Computed values

KCoO4 in I41/a, #88, with the lattice vectors of KRuO4
functional: AM05
largest local magnetic moment (spin contribution): 0.869 μ_B

EuCd2Sb2 in P-3m1, at 6 GPa
functional: DFT (r2SCAN)
largest local magnetic moment (spin contribution): 6.863 μ_B

MnAg2Sn in Fm-3m
functional: DFT-PBE
largest local magnetic moment (spin contribution): 4.039 μ_B

Sb4FeAl7O18 in P2, #3
functional: DFT (r2SCAN)
largest local magnetic moment (spin contribution): 4.140 μ_B

Sr2NiSi2O7 in P-421m, #113
functional: DFT (r2SCAN)
largest local magnetic moment (spin contribution): 1.640 μ_B

hexagonal perovskite RbNiCl3, biaxial ε∥ = -2.25%, (0001) plane
functional: DFT (r2SCAN)
largest local magnetic moment (spin contribution): 1.594 μ_B
E_strained − E_unstrained: 4.133 meV/atom
avg. in-plane stress (+ = tension): -1.266 GPa
experiment: unstrained RbNiCl3 (P63/mmc): ordered moment = 1.2 μB (for Ni, neutron diffraction)

alpha-FeSO4 in Cmcm, #63, uniaxial [100] strain of -1.2%
functional: PBE+U
largest local magnetic moment (spin contribution): 3.618 μ_B
experiment: unstrained FeSO4 (CrVO4 type, Cmcm): ordered moment = 4.1 μB (for Fe)

NiMn6SnO12 in Cm, #8
functional: DFT (r2SCAN)
largest local magnetic moment (spin contribution): 3.860 μ_B

beta-MnO2 in P42/mnm, +2% uniaxial strain along [001]
functional: DFT (r2SCAN)
largest local magnetic moment (spin contribution): 2.703 μ_B
experiment: unstrained MnO2 (P42/mnm): ordered moment = 2.34 μB (for Mn)

ScNi2In2 in P4/nmm, #129
functional: DFT-PBE
largest local magnetic moment (spin contribution): 0.000 μ_B

Hf4CoP in P4/mcc, #124
functional: DFT-PBE
largest local magnetic moment (spin contribution): 0.000 μ_B

Sr2LuVO6 in Fm-3m, #225
functional: PBE+U
largest local magnetic moment (spin contribution): 0.000 μ_B